HSE predicts that Ca5Bi6NiO12Cl6 (space group Amm2) has a calculated direct band gap of 3.76 eV.
HSE gives Zr(HPO4)F2 (space group P-1, triclinic) a calculated direct band gap of 6.99 eV.
r²SCAN predicts that GdSc3O6 (space group P6_3/m, hexagonal) has a calculated direct band gap of 4.21 eV.
HSE gives CdMn2S3 (space group Cc, monoclinic) a calculated direct band gap of 2.91 eV.
HSE predicts that B1 sodium chloride has a calculated direct band gap of 6.65 eV. In experiments on it, the optical gap is 7.9 eV (lowest absorption peak).
r²SCAN+rVV10 predicts that S (space group R-3) has a calculated direct band gap of 2.20 eV.
HSE06+D3 predicts that Fe2(S2)(SO4)2·22H2O (space group P-1, triclinic) has a calculated direct band gap of 1.81 eV and a ρ of 1.69 g/cm³.
HSE predicts that MgNiH4 (space group I4/mcm, tetragonal) has a calculated direct band gap of 1.94 eV.
r²SCAN gives BaMgSn2Se6 (space group P2_1/c, monoclinic) a calculated direct band gap of 1.74 eV.
HSE predicts that Rb3Li3CdCoMnSe6 (space group C2/m) has a calculated direct band gap of 2.31 eV.
r²SCANh predicts that Li4MgMnN4 (space group I-42m, tetragonal) has a calculated direct band gap of 1.36 eV, a ρ of 2.83 g/cm³ and a decomposition energy ΔE_d (compound minus competing phases) of 268 meV per atom.
r²SCAN+rVV10 gives Bi2ZnZrO6 (space group Cc, monoclinic) a calculated direct band gap of 2.75 eV.